Computed values

CdMgSe3Zn (#8), neutral vacancy on the zinc sublattice (V_Zn), 36-atom cell, chemical potentials of the pure elements by AM05 (remark: doubtful: it includes the strain energy of another functional's geometry) → formation energy 3.67 eV
Ge3InIr4Sr2 (#21), silicon substitutional on germanium (Si_Ge) (4-fold site), substituted fraction x = 1/9 by HSE → density of states within about 0.4 eV of the Fermi level 0.340 states/eV per atom
Ge5Se6 (#12), neutral vacancy on the germanium sublattice (V_Ge) (site 3 of 3), cell size N_atoms = 33 by GGA-PBEsol → density of states within about 0.4 eV of the Fermi level 0.439 states/eV per atom
Al5In3N8 (#8), neutral vacancy on the nitrogen sublattice (V_N) (site 1 of 8), 48-atom cell, chemical potentials of the pure elements by GGA-PBEsol → formation energy 2.83 eV
As2S6Sn3 (#147) by MACE-MPA-0 (machine-learned potential) → shear modulus (Hill average) 10.16 GPa, Young's modulus (Hill average) 27.48 GPa, elastic constant C11 40.97 GPa, elastic constant C12 25.87 GPa, elastic constant C13 24.64 GPa, elastic constant C33 48.26 GPa
BiC4Y8 (#12), neutral vacancy on the yttrium sublattice (V_Y) (site 4 of 4), 26-atom cell, chemical potentials of the pure elements by DFT-LDA (remark: doubtful: it includes the strain energy of another functional's geometry) → formation energy 3.51 eV
Au2Ca3Sr4 (#12) by GGA-PBEsol → bulk modulus 21 GPa
MgIn2SeSTe2 (P1) by HSE → elastic Debye temperature 185.4 K
BrCsF2Sn (#8) by r²SCAN → calculated widest gap near the Fermi level 3.296 eV, calculated gap between filled and empty levels 3.296 eV
Al2C2Nb3W (#156), neutral nitrogen interstitial (N_i), 32-atom cell, chemical potentials of the pure elements by DFT-LDA (remark: doubtful: it includes the strain energy of another functional's geometry) → formation energy -1.96 eV
Pb4SeSnTe4 (#107) by PET-OMat-S (machine-learned potential) (remark: without LO-TO splitting) → highest zone-center phonon frequency 130 cm⁻¹
Au2RuY3 (#123) by GGA-PBEsol → elastic constant C33 157.4 GPa, elastic constant C44 39.99 GPa, Poisson's ratio (Hill average) 0.332, longitudinal speed of sound in a polycrystal 3.989 km/s, transverse speed of sound in a polycrystal 1.999 km/s, elastic Debye temperature 241.4 K
Eu3GaO6 (#36), neutral vacancy on the oxygen sublattice (V_O) (site 4 of 4), cell size N_atoms = 40 by HSE → calculated widest gap near the Fermi level 2.747 eV, calculated gap between filled and empty levels 0.050 eV, net spin moment of the cell 74 μB, largest spin moment on one atom 6.276 μB
AlPt, thin (110)-oriented layer, approx. thickness 9 Å, In instead of the outermost Al by GGA-PBEsol → density of states within about 0.2 eV of the Fermi level 0.475 states/eV per atom
NpAs (Fm-3m) by r²SCAN → density of states within about 0.2 eV of the Fermi level 1.561 states/eV per atom, mean Fermi velocity 1.084 10⁵ m/s, spin polarisation near the Fermi level 89.65 %, largest spin moment on one atom 3.547 μB [observed: ordered moment = 2.5 μB (for Np)]
N2Ti3Zr (#38) by r²SCAN+SOC → volume 13.2 Å³ per atom
Ba2LuInSe5 (P21), neutral In vacancy, 36-atom cell by r²SCAN → mean outward shift of the defect site's first shell of neighbours -0.338 Å, largest shift of a host atom 1.125 Å
NbRh (#51) by SG4 (remark: doubtful: it includes the strain energy of another functional's geometry) → formation energy -0.42 eV per atom
C3GaNb2Ti2 (#194) by r²SCAN+SOC → density of states within about 0.4 eV of the Fermi level 0.426 states/eV per atom
CoErGa5 (#123), neutral vacancy on the cobalt sublattice (V_Co), 28-atom cell, chemical potentials of the pure elements by GGA-PBEsol (remark: doubtful) → formation energy 1.69 eV
Cu2S2Se2SiZn (#1) by AM05 → hole mass (harmonic mean over directions) 0.414 m_e
Ba2LaRh (#129) by r²SCAN+rVV10 → formation energy -0.33 eV per atom
Cd2InNaS4(100) slab (#121), 15.1 Å thick film by HSE → ionization potential 6.50 eV
MoN3W2(11-20) slab (#187), 8.5 Å thick film by r²SCAN+rVV10 → work function 4.54 eV
BaO3Sr2(100) slab (#71), 9.2 Å thick film by HSE → calculated band gap 2.54 eV
Bi4OS3Te2 (#21) by rMS-RPBEl → density of states within about 0.4 eV of the Fermi level 0.398 states/eV per atom
BaO6OsTe (#149), neutral lithium interstitial (Li_i), 27-atom cell, chemical potentials of the pure elements by rSCAN (remark: doubtful: it includes the strain energy of another functional's geometry) → formation energy -1.83 eV
Sr2Cu (I4/mcm), (100) surface, 11.4 Å film by N12 → density of states within about 0.2 eV of the Fermi level 0.822 states/eV per atom
rutile VO2 (P42/mnm), Ti substituting for V, 1 in 8 by r²SCAN → lattice constant a 4.545 Å, lattice constant c 2.855 Å, mean distance from the doped site to its 6 nearest neighbours 1.955 Å, change in volume per atom 1.083 %
L12 Pt3Sn, copper substitutional on platinum (Cu_Pt), substituted fraction x = 1/24 by r²SCAN → lattice constant a 4.018 Å, mean distance from the doped site to its 12 nearest neighbours 2.806 Å, change in volume per atom -0.542 %
fergusonite gadolinium orthoniobate, hydrogen substitutional on oxygen (H_O) (4-fold site), 3.12% H doping by r²SCAN → calculated widest gap near the Fermi level 3.248 eV, calculated gap between filled and empty levels 0.761 eV [observed: undoped GdNbO4 (monoclinic fergusonite, C2/c): band gap = 4.93 eV (powder, UV-vis diffuse reflectance)]
Al3Ga2In2Sb7 (#1), neutral antimony-on-aluminum antisite defect (Sb_Al) (site 2 of 3), cell size N_atoms = 28 by HSE03 → calculated gap between filled and empty levels 0.147 eV